MnNi3 (R-3m) by LDA (VWN) -> total magnetic moment per atom 1.1 μ_B/atom [measured: MnNi3 (Cu3Au type, Pm-3m): saturation moment per atom = 1.1 μB (0 K, ordered state)]
rosiaite-type MnSb2O6 by PBEsol -> total magnetic moment per atom 0.6 μ_B/atom [measured: saturation moment per atom = 0.5444 μB (powder, in a saturating field, 2.4 K, pulsed-field magnetisation up to 25 T)]
NbCo2Zn (Fm-3m), under biaxial strain of +2.4% in the (001) plane, other dimensions fixed by HSE06 -> total magnetic moment per atom 0.8 μ_B/atom
LiRuCl6 (R-3) by r2SCAN (remark: not the ground state) -> total magnetic moment per atom 0.4 μ_B/atom
NiCu (R-3m) by PBEsol+SOC -> total magnetic moment per atom 0.2 μ_B/atom
Fe8Co3Ni (C2/m) by PBEsol -> total magnetic moment per atom 2.2 μ_B/atom
VCrIr3Fe3 (P-6m2) by optB88-vdW (remark: doubtful) -> total magnetic moment per atom 0.4 μ_B/atom
Co5Ga (Cmmm) by PBEsol -> total magnetic moment per atom 1.1 μ_B/atom
FeCoNiZnN (Pmmm) by PBEsol+SOC -> total magnetic moment per atom 0.6 μ_B/atom
VTe2 (P-6m2), under biaxial strain of +2% in the (0001) plane, other dimensions fixed by r2SCAN+rVV10 -> total magnetic moment per atom 0.3 μ_B/atom
VS2 (R3m), -3.6% [1-100] uniaxial strain, lateral dimensions fixed by LDA -> total magnetic moment per atom 0.0 μ_B/atom
MnPd2 (Immm) by PBEsol (remark: not the ground state) -> total magnetic moment per atom 1.4 μ_B/atom